How well do first-principles methods describe GdPt5Al2 (I4/mmm)?

Lattice constant c. Calculations give 15.04 Å with PBEsol. In the lab it is 15.011 Å (polycrystal, Guinier powder X-ray diffraction).

Lattice constant a. Calculations give 4.08 Å with PBEsol. Measurements give 4.093 Å (polycrystal, Guinier powder X-ray diffraction).